First-principles data

| Formula | Space group | Case | experiment | Functional | Result |
|---|---|---|---|---|---|
| Ge3N4 | I-43d | - | - | DFT (PBE) | theoretical smallest direct gap 1.629 eV |
| NiFe7 | Im-3m | (111) plane strained biaxially by +1.6% | - | DFT (PBE) | volume 12.0 Å³ per atom |
| Ni2PCl | P-4m2 | (001) plane strained biaxially by +2% | - | WC | volume 15.1 Å³ per atom |
| Zn3Se2Te | P-3m1 | - | - | WC | volume 19.6 Å³ per atom |
| Cu3Sr2O4Br2 | I4/mmm | -0.5% uniaxial deformation along [001] | - | vdW-DF | density of states within about 0.4 eV of the Fermi level 0.308 states/eV per atom; largest spin moment on one atom 0.000 μB |
| Bi3SbTe6 | - | 2D sheet | - | DFT (PBEsol) | ionization potential 5.27 eV |
| AlGaO3 | R3c | (0001)-plane biaxial strain: +1.6%, cell clamped out of plane | - | DFT (PBE) | hole mass (harmonic mean over directions) 1.657 m_e; energy relative to the unstrained cell 7.583 meV/atom; mean in-plane stress, positive in tension 8.275 GPa |
| NiAg2Al5 | Pmm2 | +2.4% biaxial strain in the (001) plane | - | DFT (PBEsol) | density of states within about 0.2 eV of the Fermi level 0.319 states/eV per atom; mean in-plane stress, positive in tension 3.276 GPa |
| BiNaS2 | R-3m | - | - | r2SCAN meta-GGA | lowest optical phonon at the zone centre (negative if imaginary) 78.47 cm⁻¹ |
| AgPO3 | R-3c | - | - | r2SCAN meta-GGA | density 6.886 g/cm³; mean distance to the nearest neighbour 1.890 Å; lattice constant a 5.027 Å; lattice constant c 12.35 Å; mean distance from the P site to its 6 nearest neighbours 1.796 Å |
| AlGaNAs | Pmm2 | - | - | r2SCAN meta-GGA | density of states within about 0.2 eV of the Fermi level 0.118 states/eV per atom |
| Y2InGaO6 | P-6m2 | +1% biaxial strain in the (0001) plane | - | DFT (PBEsol) | volume 13.3 Å³ per atom |
| CuCoNb | Imma | (001) plane strained biaxially by +1.6% | - | DFT (PBEsol) | lattice constant a 4.753 Å; lattice constant b 4.920 Å; lattice constant c 6.643 Å; density 9.209 g/cm³; mean distance to the nearest neighbour 2.504 Å; shortest distance from Cu to its first shell of neighbours 2.377 Å |
| TaNbPt6 | P4/mmm | - | - | DFT (PBEsol) | density of states within about 0.2 eV of the Fermi level 1.293 states/eV per atom |
| cubic BAs | F-43m | - | volume 13.63 Å³/atom (diffraction) | GFN1-xTB (tight binding) | volume 13.1 Å³ per atom |
| GaInAsSb | R3m | - | - | PET-MAD-S 1.6 (machine-learned potential) | volume 28.8 Å³ per atom |